Computed values

We ran hybrid DFT (HSE06) on the FeCo₂(110) surface [C2/m] (3.4 Å slab) and found that its net magnetic moment μ is 2.33 μB per atom.
When the LuCuO₃(100) surface [Pnma] (6.1 Å slab) is calculated with HSE12s+SOC, the calculated band-gap energy is 2.14 eV.
We ran MVS on a La atom occupying a Nb lattice site in beta-Nb₂C (1 in every 18 substituted) and found that its electronic DOS in a window of about ±0.4 eV centered on the Fermi energy is 0.533 states/eV per atom.
When the MgHgI₂(112̄0) surface [R3̄m] (10.2 Å slab) is calculated with DFT (LDA), the ionization energy is 5.90 eV.
We ran hybrid DFT (HSE06) on the TaMo₃(110) surface [Fm3̄m] (13.4 Å slab) and found that its E_vac − EF is 4.55 eV.
When CaMgYZn [F-43m] is calculated with MS1, the electronic DOS in a window of about ±0.2 eV centered on the Fermi energy is 0.650 states/eV per atom and the mean magnitude of the group velocity on the Fermi surface is 4.875 10⁵ m/s.
In the lab, bulk Cu2SiS3 (Cc) shows a band gap of 2.56 eV (powder). When the monoclinic Cu₂SiS₃(010) surface [Cc] (16.6 Å slab) is calculated with MGGAC, the calculated Eg^dir is 1.364 eV.
When a Ru atom occupying a Mo lattice site in epsilon-MoO₃ (1 in every 8 substituted) is calculated with DFT (r2SCAN) (remark: doubtful: it includes the strain energy of another functional's geometry), the ΔE_sub is 5.56 eV.
When the Sr₂Ca₂Zn₃(101̄1) surface [R3̄m] (8.9 Å slab) is calculated with DFT-PBEsol, the specific surface energy is 0.66 J/m^2.
When Zr₂TiS₄Se₂ [Cm] is calculated with HSE06+D3, the V/N is 22.9 Å³ per atom.
When a neutral Ga vacancy in YGaF6 [Fm-3m] (32-atom cell) is calculated with vdW-DF2, the total spin magnetic moment of the cell is 3 μ_B and the largest local spin magnetic moment μ_spin is 0.477 μ_B.
When MgWO4 (P2/c) is measured, the formation enthalpy is -1517 kJ/mol (298 K). When MgWO₄ [C2/c] is calculated with rev-vdW-DF2, the formation energy is -2.56 eV per atom.
We ran DFT (LDA) on a (100) film of NiS2 (about 9 Å thick) and found that its E_vac − EF is 5.12 eV.
We ran rVV10 on the (100) surface of BaCuSi [P4/nmm] (6.2 Å film) (remark: doubtful: it includes the strain energy of another functional's geometry) and found that its specific surface energy is 0.70 J/m^2.
We ran DFT (r2SCAN) on Ag₁₁AuSn₄ [Pm] (far configuration) and found that its d_min(Au–Au) is 5.146 angstrom.
We ran hybrid DFT (HSE06) on the Ni₇Zn₃(100) surface [C2/m] (12.4 Å slab) (remark: doubtful: the run may have ended in a false, metastable or unconverged electronic or spin state) and found that its net magnetic moment μ is 0.49 μB per atom.
We ran DFT (r2SCAN) on the Pt₇Ag₂(0001) surface [P3̄1m] (20.7 Å slab) and found that its electronic DOS in a window of about ±0.2 eV centered on the Fermi energy is 1.033 states/eV per atom.
We ran DFT (r2SCAN) on a S atom occupying an O lattice site in Ba₃MgO [Pm3̄m] (1 in every 8 substituted) and found that its unit-cell parameter a is 5.672 angstrom, its average bond length at the dopant site (6 nearest neighbors) is 3.068 angstrom and its change in cell volume per atom is 4.466 %.
When a 2D sheet of CaMgSbI [R3̄m] (1L) is calculated with r²SCAN+D3(BJ), the electron effective mass m* is 0.27 m_0.
We ran DFT-PBEsol on Cd substituting for Sn in Pd9Ag2Sn [P4/mmm] (1 in 4) and found that its ΔE_sub is 0.98 eV.
When a film with its surfaces parallel to the (112̄0) planes of Rb₂K₂BeAs₂ (approximately 8 Å thick, indexed in the ordered unit cell, with Zn on the outermost Be sites) is calculated with hybrid DFT (HSE06), the ionization energy is 3.07 eV.
When Zn substituting for V in TaVO5 [Pnma] (1 in 4) is calculated with DFT (r2SCAN) (remark: doubtful: the moment doesn't fit the electron count, so bands are partly filled on this k-mesh), the total spin magnetic moment of the cell is 2.5 μ_B and the largest local spin magnetic moment μ_spin is 1.028 μ_B.
When Ga substituting for Ti in TiSnS4 [I-4] (1 in 5) is calculated with MACE-MPA-0 (machine-learned potential), the ΔE_sub is 2.01 eV.
When 2H-TaS₂ is calculated with HSE06+D3(BJ), the electronic DOS in a window of about ±0.4 eV centered on the Fermi energy is 0.530 states/eV per atom.
When Sn₅CdTeSe₅ [Cm] is calculated with DFT (r2SCAN) (remark: doubtful: the cells may differ in a second way, such as a distortion that only some of them made, so their differences needn't come from the stated change), the ΔE_mix vs. C2/m Sn₅CdSe₆ and C2/m Sn₅CdTe₆ is 1.325 meV per atom.
Experiment gives Rb2GeF6 (P63mc) a = 5.94, c = 9.63 Å (hexagonal, Rb2MnF6 type). When Rb2GeF6 [P63mc] is calculated with hybrid DFT (HSE06), the unit-cell parameter a is 6.026 angstrom and the unit cell dimension c is 9.824 angstrom.
We ran r²SCAN+SOC on the (10-10) surface of Ti2NbRu6Al3 [P-3m1] (3.7 Å film) and found that its E_vac − EF is 4.26 eV.
We ran hybrid DFT (HSE06) on Sc3Ir2Co [P-3m1] and found that its calculated band-gap energy is 0.00 eV.
When a 2D sheet of TiZrTaSe₆ [R3] (1L) is calculated with r²SCAN+D3(BJ), the cleavage energy is 0.42 J/m^2.
When monoclinic GaTe [C2/m] is calculated with DFT (LDA), the electron effective mass m* is 0.15 m_0.
When the (100) surface of Y2Co2Zn [Immm] (4.0 Å film) is calculated with DFT (r2SCAN), the mean nearest-neighbor separation is 2.430 angstrom, the separation of the film's two opposite outermost atomic planes is 2.660 angstrom and the minimum interatomic distance is 2.213 angstrom.
When a P atom occupying an O lattice site (site 2 of 2) in PdSO₄ [C2/c] (1 in every 32 substituted) is calculated with DD-RSH-CAM, the calculated largest Eg near the Fermi energy is 3.797 eV, the calculated occupied-unoccupied gap is 3.797 eV, the total spin magnetic moment of the cell is 1 μ_B and the largest local spin magnetic moment μ_spin is 0.394 μ_B.